formula, space group, lab value, method, remark, result
CuZn(110)/Zr-terminated Zr2SnC(0001) (211 MAX structure), -, -, r²SCAN+rVV10, -, reversible work per unit area to separate the interface into two free surfaces 3.64 J/m^2; metal–substrate work of adhesion Wa (not exceeding 2σ_metal) 3.23 J/m^2; Young–Dupré contact angle 0 deg; interfacial distance 2.35 angstrom
ZnTe, F-43m, "shear modulus 23.4 GPa, Young's modulus 61.1 GPa", r²SCAN, -, modulus of rigidity (G) 25 GPa; Young's modulus of elasticity 65 GPa
"AgBr(100) (Fm-3m) on Zn2SnO4(010) (Imma) [spinel (110)], fit 2", -, -, r²SCAN+rVV10 with HSE06 band edges, -, VBO (AgBr relative to Zn2SnO4) 1.25 eV; CBO (AgBr relative to Zn2SnO4) 0.382 eV
InSe monolayer/Pt(111) interface, -, -, r²SCAN+rVV10, -, ideal work of separation (unrelaxed) 0.944 J/m^2; interlayer distance 2.43 angstrom; contact work function 5.86 eV; VL shift on addition of the two-dimensional layer -1.12 eV
MoTe2(0001) (P63/mmc) on Si(111) (Fd-3m), -, -, r²SCAN+rVV10 with HSE06 band edges, -, VBO (MoTe2 relative to Si) -0.0690 eV; CBO (MoTe2 relative to Si) 0.0238 eV
CaMg2N2(0001) (P-3m1) on LuVO4(100) (I41/amd), -, -, r²SCAN+rVV10 with HSE06 band edges, -, VBO (CaMg2N2 relative to LuVO4) 3.56 eV; CBO (CaMg2N2 relative to LuVO4) 2.44 eV
Cmc21 WP2(010) on Pm-3m LuMg(100), -, -, r²SCAN+rVV10, -, work per unit area to separate the interface into two free surfaces 4.11 J/m^2; shortest interfacial contact distance 2.46 angstrom; contact potential across the interface 1.76 eV
monolayer TiS3 on In(101), -, -, r²SCAN+rVV10, -, ideal work of separation (unrelaxed) 0.507 J/m^2; interlayer distance 3.12 angstrom; contact work function 3.92 eV; VL shift on addition of the two-dimensional layer 1.01 eV
junction between GaAs and Al0.125Ga0.875As0.75P0.25 on GaAs(110), -, -, HSE06 + spin-orbit coupling, -, CBO (Al0.125Ga0.875As0.75P0.25 relative to GaAs) 0.152 eV; VBO (GaAs relative to Al0.125Ga0.875As0.75P0.25) 0.153 eV; calculated band gap of GaAs 1.30 eV; calculated band gap of Al0.125Ga0.875As0.75P0.25 1.61 eV
Cu(111) (Fm-3m)/BiI3(0001) (R-3) Schottky contact, -, -, r²SCAN+rVV10 with HSE06 band edges, this method failed a lab check: a barrier's change between two metals on one substrate, n-type SBH -0.406 eV; p-type SBH 2.41 eV
ScAl3N4(010) (Cm) [wurtzite (11-20)] on WSe2(0001) (P63/mmc), -, -, r²SCAN+rVV10 with HSE06 band edges, -, VBO (ScAl3N4 relative to WSe2) -1.01 eV; CBO (ScAl3N4 relative to WSe2) 2.61 eV
P-3m1 BaMg2Bi2(10-11) on Pmc21 ScAlN2(100) [wurtzite (11-20)], -, -, r²SCAN+rVV10 with HSE06 band edges, -, VBO (BaMg2Bi2 relative to ScAlN2) 1.35 eV; CBO (BaMg2Bi2 relative to ScAlN2) -2.29 eV
Mo3Ba on amorphous Al2O3, -, -, r²SCAN with HSE06 band edges, a learned potential made the glass; doubtful, p-type SBH 4.97 eV
Zr5Si3/Ge(001) metal-semiconductor junction, -, -, r²SCAN, -, interfacial energy 0.191 J/m^2
TaN(10-11) (P-62m)/SrN2O6(100) (Pa-3) Schottky contact, -, -, r²SCAN+rVV10 with HSE06 band edges, this method failed a lab check: a barrier's change between two metals on one substrate, n-type SBH 1.35 eV; p-type SBH 4.43 eV
K2HfO3, P63/mcm, -, HSE, -, calculated band-gap energy 5.79 eV
film of Rb2PbCl6(110) (Fm-3m) on InGaAs2(100) (P-4m2) [zincblende (110)], -, -, r²SCAN+rVV10, -, work per unit area to separate the interface into two free surfaces 0.793 J/m^2; shortest interfacial contact distance 2.24 angstrom; interface dipole 1.00 eV
film of In(110) (I4/mmm) on CaO(100) (Fm-3m), -, -, r²SCAN+rVV10, this method failed a lab check: work of separation, work per unit area to separate the interface into two free surfaces 0.644 J/m^2
P63/mmc TlInS2(0001) on Fm-3m NaF(100), -, -, r²SCAN+rVV10 with HSE06 band edges, -, VBO (TlInS2 relative to NaF) 4.13 eV; CBO (TlInS2 relative to NaF) -3.93 eV
film of BeTe(100) (F-43m) on ZnTe(110) (F-43m), -, -, r²SCAN+rVV10, -, work per unit area to separate the interface into two free surfaces 0.300 J/m^2; shortest interfacial contact distance 2.37 angstrom; interface dipole 1.02 eV
R-3m RbErS2(0001) on Pmn21 Ag3PSe4(010), -, -, r²SCAN+rVV10 with HSE06 band edges, 4f levels left out, VBO (RbErS2 relative to Ag3PSe4) 1.17 eV; CBO (RbErS2 relative to Ag3PSe4) 3.00 eV
SiC(100) (F-43m) on AgSbF6(100) (Ia-3), -, -, r²SCAN+rVV10 with HSE06 band edges, -, VBO (SiC relative to AgSbF6) 2.55 eV; CBO (SiC relative to AgSbF6) 1.44 eV
HfSi2(010) (Cmcm)/HfO2(001) (P42/nmc) Schottky contact, -, -, r²SCAN+rVV10 with HSE06 band edges, this method failed a lab check: a barrier's change between two metals on one substrate, n-type SBH 0.833 eV; p-type SBH 5.47 eV
In2Se3-oct/SnS bilayer, -, -, r²SCAN+rVV10 with HSE06 band edges, "unreliable, as it has next to no gap", CBO (In2Se3-oct relative to SnS) -1.70 eV